{"compound": "SnPt2S6", "space_group": "No. 12", "method": "r²SCAN+D3(BJ)", "calculated band-gap energy [eV]": 1.31}
{"compound": "MgHg2N2", "space_group": "No. 164", "method": "PBE+D3", "density of states within about 0.4 eV of the Fermi energy [states/eV per atom]": 0.482}
{"compound": "SnGeSeTe", "space_group": "R3m", "method": "PET-MAD-S 1.6 (machine-learned potential)", "modulus of rigidity (Hill average) [GPa]": 18.27, "E_Hill [GPa]": 44.75, "C11 [GPa]": 68.70, "C12 [GPa]": 16.32, "C13 [GPa]": 20.64, "C33 [GPa]": 23.90}
{"compound": "PdNi3Si4", "space_group": "Pm", "system": "Pt substituting for Ni (site 1 of 3), 16.7% Pt", "method": "MS2", "density of states within about 0.4 eV of the Fermi energy [states/eV per atom]": 0.299}
{"compound": "InGaAsSb", "space_group": "No. 160", "system": "(11-20) surface, 8.5 Å film", "method": "DFT-LDA", "surface formation energy [J/m^2]": 0.46}
{"compound": "Mg4SnSiO8", "space_group": "No. 216", "method": "DFT (PBEsol)", "remark": "doubtful", "harmonic mean of the directional hole effective masses [mₑ]": 3.466}
{"compound": "Ga2AlPAs2", "space_group": "No. 119", "system": "(100) surface, 4.0 Å film", "method": "PBE+D3", "remark": "doubtful: it includes the strain energy of another functional's geometry", "surface formation energy [J/m^2]": 0.71}
{"compound": "Cs2PdC2", "space_group": "No. 164", "system": "B incorporated on the C sublattice, 1 in 12", "method": "DFT (PBEsol)", "remark": "doubtful: it includes the strain energy of another functional's geometry", "ΔE_sub [eV]": 1.36}
{"compound": "Al4AsSb3", "space_group": "R3m", "system": "(11-20) surface, 10.7 Å film", "method": "PBE+D3(BJ)", "conduction band minimum below the vacuum level [eV]": 4.31}
{"compound": "PbO", "space_group": "Pmn21", "system": "sheet, 2 layers", "method": "HSE06@PBE", "calculated min. direct gap [eV]": 2.939, "experimental value": "bulk PbO (P4/nmm): smallest direct gap 2.84 eV (300 K, optical absorption)"}
{"compound": "α-Ti", "system": "(0001) surface, 15.8 Å film", "method": "DFT-LDA", "density of states within about 0.2 eV of the Fermi energy [states/eV per atom]": 1.343}
{"compound": "Ba4TiFeTa2O12", "space_group": "No. 139", "method": "SevenNet-0 (machine-learned potential)", "volume per atom [A^3/atom]": 14.1}